DFT results

r2SCAN+rVV10 run on Sn6SiO8 in F-43m finished: calculated VBM–CBM gap = 1.59 eV
HSE run on tetragonal AgSeF5 in P4, tetragonal finished: calculated VBM–CBM gap = 4.18 eV
HSE run on triclinic Si2P4O3F2 in P-1, triclinic finished: calculated VBM–CBM gap = 1.40 eV
DD-r2SCANH with spin-orbit coupling run on hexagonal RbBr5 in P6_3/mmc, hexagonal finished: calculated VBM–CBM gap = 1.81 eV
HSE run on body-centered tetragonal NbO2 in I4_1/a, tetragonal finished: calculated VBM–CBM gap = 1.51 eV [measured: band gap = 0.88 eV]
r2SCAN+rVV10 run on Ag2TeO3 in P21/c finished: calculated VBM–CBM gap = 2.01 eV
r²SCAN run on ZrNb in P4/nmm finished: calculated VBM–CBM gap = 0.00 eV
HSE run on orthorhombic Na3WO3N in Pmn2_1, orthorhombic finished: calculated VBM–CBM gap = 4.72 eV
r2SCAN+rVV10 run on RbHgScSe3 in C2/m finished: calculated VBM–CBM gap = 1.62 eV
r²SCAN run on SrCaTl4In2 in I4/mmm finished: calculated VBM–CBM gap = 0.00 eV
r2SCAN+rVV10 run on NdIrPt2Be2 in Cccm (remark: 4f levels left out) finished: calculated VBM–CBM gap = 0.00 eV
r2SCAN+rVV10 run on monoclinic LaCBr in C2/m, monoclinic finished: calculated VBM–CBM gap = 0.00 eV [measured: band gap = 0 eV (Gd2C2I2 type, a metal, no gap)]
DD-r2SCANH with spin-orbit coupling run on orthorhombic Rh2O3 in Pbcn, orthorhombic finished: calculated VBM–CBM gap = 1.67 eV [measured: Rh2O3 (corundum, R-3c): optical gap = 1.22 eV (298 K, indirect, reflectance)]
HSE run on Pb2PoTe in P4/mmm finished: calculated VBM–CBM gap = 0.65 eV
r²SCAN run on rhombohedral Ca3Ni2Se2 in R-3m, rhombohedral finished: calculated VBM–CBM gap = 0.09 eV
HSE run on orthorhombic Cs6Tl4Ca5Cl20 in Imm2, orthorhombic finished: calculated VBM–CBM gap = 4.19 eV
HSE06+D3 run on HgIn2Se4 in I-4 finished: calculated VBM–CBM gap = 1.47 eV [measured: band gap = 1.58 eV (experimental column of Table 2)]
r²SCAN run on Nb2SnB in P63/mmc finished: calculated VBM–CBM gap = 0.00 eV
HSE run on Y2O2S in P63/mmc finished: calculated VBM–CBM gap = 4.02 eV [measured: Y2O2S (P-3m1): band gap = 4.8 eV]
r²SCAN run on cubic Th4Ge3 in Pm-3m, cubic finished: calculated VBM–CBM gap = 0.00 eV
r²SCAN run on tetragonal BeC4O4 in I-4, tetragonal finished: calculated VBM–CBM gap = 3.36 eV
r2SCAN+rVV10 run on monoclinic SnPO3F3 in P2/c, monoclinic finished: calculated VBM–CBM gap = 3.62 eV
HSE run on cubic Mg3SbN in Pm-3m, cubic finished: calculated VBM–CBM gap = 1.43 eV [measured: Mg3SbN (Pm-3m): smallest direct gap = 1.3 eV (film, 295 K, optical absorption onset)]
HSE run on cubic Hg2Nb2O6Se in Fd-3m, cubic finished: calculated VBM–CBM gap = 3.15 eV
HSE run on hexagonal AcF3 in P6_3/mmc, hexagonal finished: calculated VBM–CBM gap = 9.10 eV
HSE run on monoclinic KC2O3F3 in Pm, monoclinic finished: calculated VBM–CBM gap = 7.81 eV
HSE run on orthorhombic BeB2C2 in Pmc2_1, orthorhombic finished: calculated VBM–CBM gap = 0.96 eV
HSE run on K2SnAs2O6 in R-3m finished: calculated VBM–CBM gap = 3.87 eV
HSE run on cubic B3AsSe6 in Pa-3, cubic finished: calculated VBM–CBM gap = 3.22 eV
HSE run on hexagonal AcZn3N3 in P6_3/mmc, hexagonal finished: calculated VBM–CBM gap = 1.52 eV
HSE run on trigonal Cs2LiBiBr6 in P-3m1, trigonal finished: calculated VBM–CBM gap = 4.03 eV
r2SCAN+rVV10 run on monoclinic (NO)(ClF2) in Cm, monoclinic finished: calculated VBM–CBM gap = 1.66 eV